When BaKNbO6Pb (F-43m) is calculated with MACE-MPA-0 (machine-learned potential) (remark: without LO-TO splitting), the ω_max(Γ) is 730 cm-1. We ran PET-MAD-S 1.6+D3(BJ) (machine-learned potential) on CdI2-type magnesium bromide (P-3m1) (-1% biaxial strain parallel to (0001)) (remark: without LO-TO splitting) and found that its ω_max(Γ) is 320 cm-1. When Ge2Mg3O8Zn (R-3m) is calculated with MACE-MPA-0 (machine-learned potential) (remark: without LO-TO splitting), the ω_max(Γ) is 695 cm-1. We ran DFT (PBE) on B2Ir2Zn (I4/mmm) (remark: without LO-TO splitting) and found that its ω_max(Γ) is 714 cm-1. When Sn3N4 (tin nitride) (P31c) is calculated with PET-MAD-S 1.6+D3(BJ) (machine-learned potential) (remark: without LO-TO splitting), the ω_max(Γ) is 758 cm-1. We ran SevenNet-l3i5 (machine-learned potential) on NbAs2 (I4/mmm) (on the lattice of NbSi2) (remark: without LO-TO splitting) and found that its ω_max(Γ) is 284 cm-1. Experimentally, unstrained NbAs2 (monoclinic, C2/m) has a highest zone-centre phonon of 300 cm⁻¹ (single crystal, 10 K, polarized Raman scattering). When AlO6ScY2 (P4/mmm) is calculated with MACE-MPA-0 (machine-learned potential) (remark: without LO-TO splitting), the ω_max(Γ) is 813 cm-1. When CaGeMgSe3 (P-6) is calculated with PET-OMat-S (machine-learned potential) (remark: without LO-TO splitting), the ω_max(Γ) is 204 cm-1.